First-principles data

Compound	Symmetry	Case	Theory	Remark	Result	measured
RuPt4	No. 139	-	PW91	-	density of states within about 0.4 eV of the Fermi level 1.279 states/eV per atom	-
Heusler FeCo2In	No. 225	point defect Pt_Co, substituted fraction x = 1/16	DFT-PBEsol	doubtful: the average over energy may be far from the value at the Fermi level itself, and can even change the other way	density of states within about 0.4 eV of the Fermi level 0.613 states/eV per atom; spin polarisation near the Fermi level -34.11 %	-
2H-barium cobaltate	-	-	DFT-r2SCAN	-	density of states within about 0.4 eV of the Fermi level 0.377 states/eV per atom; spin polarisation near the Fermi level -93.67 %; largest spin moment on one atom 0.797 μB	ordered moment 0.53 μB (hexagonal, chains of face-sharing CoO6 octahedra, for Co, neutron powder diffraction)
GeSb2Se4	No. 166	+1.5% biaxial strain in the (0001) plane, indexed on the ordered cell	DFT-PBEsol	-	density of states within about 0.4 eV of the Fermi level 0.404 states/eV per atom	-
In6PAs3Sb2	No. 156	point defect As_i^{0}, calculated in a cell of 36 atoms	DFT-PBE	-	density of states within about 0.4 eV of the Fermi level 0.420 states/eV per atom	-
Ti4NbN5	C2/m	S substituting for N (next to 2 Nb and 4 Ti), 1 in 15	DFT-PBE	-	density of states within about 0.4 eV of the Fermi level 0.445 states/eV per atom	-
Hf3ZrC4	Pmmm	V substituting for Zr, 1 in 4	DFT-PBE	-	density of states within about 0.4 eV of the Fermi level 0.193 states/eV per atom	-
Ta5VC6	No. 164	-	WC	-	density of states within about 0.4 eV of the Fermi level 0.366 states/eV per atom	-